GaIn4As2Sb3 (Cm) by PET-MAD-S 1.6 (machine-learned potential) → average volume per atom 31 A^3/atom
alpha-NiS (P63/mmc) by PET-MAD-S 1.6 (machine-learned potential) → average volume per atom 13 A^3/atom [experiment: volume 13.60 Å³/atom (diffraction)]
KGdS2 (R-3m) by PBEsol → average volume per atom 26 A^3/atom [experiment: volume 26.20 Å³/atom (303 K, diffraction)]
LaSnO (P4/nmm) by SevenNet-0 (machine-learned potential) → average volume per atom 23 A^3/atom
InSiS3 (C2/m) by rev-vdW-DF2 → average volume per atom 22 A^3/atom
W2IrRh3Al2 (I4mm) by r2SCAN → average volume per atom 14 A^3/atom
MnNi5 (Cmmm) by r2SCAN → average volume per atom 11 A^3/atom
Cd2ZnSeTe2 (Cmc21) by r2SCAN → average volume per atom 31 A^3/atom
YPo (Fm-3m) by r²SCAN-L → average volume per atom 32 A^3/atom [experiment: volume 30.53 Å³/atom (diffraction)]
LaCoSi3 (I4mm) by PBEsol → average volume per atom 16 A^3/atom
Au2Ga5 (C2/c) by PBEsol → average volume per atom 17 A^3/atom
Mg3RuRh2Sn3 (P-62m) by r²SCAN+D3(BJ)-ATM → average volume per atom 18 A^3/atom
CuNbO3 (R-3) by PET-OMat-S+D3(BJ) (machine-learned potential) → average volume per atom 11 A^3/atom [experiment: CuNbO3 (C2/m): volume 13.54 Å³/atom (diffraction)]
Mg3Zn5CdSe9 (P31m) by r2SCAN → average volume per atom 24 A^3/atom
Ag2AuCu5 (Cmmm) by GAM → average volume per atom 15 A^3/atom
LaIrZn (Imma) by r2SCAN → average volume per atom 19 A^3/atom
TaFe4Cd (F-43m) by MACE-MPA-0 (machine-learned potential) → average volume per atom 14 A^3/atom
AgGaTe2 (P-4m2) by PBEsol → average volume per atom 30 A^3/atom [experiment: AgGaTe2 (I-42d): volume 29.51 Å³/atom (diffraction)]
Pd (Cmcm) by PET-MAD-S 1.6 (machine-learned potential) → average volume per atom 15 A^3/atom [experiment: Pd (Fm-3m): volume 14.71 Å³/atom (diffraction)]
Mg2CdHgTe2Se2 (P1) by r2SCAN → average volume per atom 31 A^3/atom
NbWB (Cmcm) by r²SCAN+SOC → average volume per atom 13 A^3/atom
V3W3Cr2 (Immm) by r2SCAN → average volume per atom 14 A^3/atom
Cu2Al2TeSeS2 (P1) by PET-MAD-S 1.6+D3(BJ) (machine-learned potential) → average volume per atom 21 A^3/atom
RhZn2Ga (P63/mmc) by PET-MAD-S 1.6 (machine-learned potential) → average volume per atom 15 A^3/atom